Simulation summary

orthorhombic Y2GaSe (space group Cmcm) was studied in r2SCAN meta-GGA, where its cell volume per atom equals 23.9 A^3/atom.

Within HSE06 hybrid DFT, triclinic Ca5AlTi3TaSi5O25 (space group P-1) is found to have a cell volume per atom of 11.5 A^3/atom.

Within r2SCAN meta-GGA, cubic Hf8C7 (space group Fm-3m) is found to have a cell volume per atom of 13.3 A^3/atom.

orthorhombic ordered K0.5Li0.5Te (space group Pnma) was studied in r2SCAN+rVV10, where its cell volume per atom equals 31.8 A^3/atom.

hexagonal NaNd3GeS7 (space group P63) was studied in HSE06 hybrid DFT, where its cell volume per atom equals 22.1 A^3/atom.

Ba24CrZr5O36 (space group P-1) was studied in r2SCAN meta-GGA, where its cell volume per atom equals 18.2 A^3/atom.

Within r2SCAN meta-GGA, Sr32NbV7N32 (space group P1) is found to have a cell volume per atom of 18.8 A^3/atom.

monoclinic germanium phosphide was studied in r2SCAN+D4, where its cell volume per atom equals 21.5 A^3/atom. In the lab, it shows a volume of 20.75 Å³/atom (90 K, diffraction).

Within r2SCAN meta-GGA, hexagonal Ti3C2As (space group P63/mmc) is found to have a cell volume per atom of 12.2 A^3/atom.

Within r2SCAN+rVV10, monoclinic Zr4PSe5 (space group C2/m) is found to have a cell volume per atom of 23.1 A^3/atom.

triclinic CaCO3 (calcium carbonate) (space group P-1) was studied in r2SCAN meta-GGA, where its cell volume per atom equals 12.0 A^3/atom. Experiment gives it a volume of 11.35 Å³/atom (293 K, diffraction).

orthorhombic HfTi2N4 (space group Pnma) was studied in r2SCAN meta-GGA, where its cell volume per atom equals 10.2 A^3/atom.

orthorhombic Ba4ZnSi3 (space group Amm2) was studied in r2SCAN meta-GGA, where its cell volume per atom equals 32.8 A^3/atom.

monoclinic Rh2IrTe6 (space group C2/m) was studied in r2SCAN meta-GGA, where its cell volume per atom equals 24.1 A^3/atom.

Within r2SCAN meta-GGA, YThN2 (space group P4/mmm) is found to have a cell volume per atom of 16.1 A^3/atom.

Within r2SCAN meta-GGA, NbRh (space group Pmma) is found to have a cell volume per atom of 15.6 A^3/atom. Measurements on NbRh (P4/mmm) find a volume of 15.38 Å³/atom (diffraction).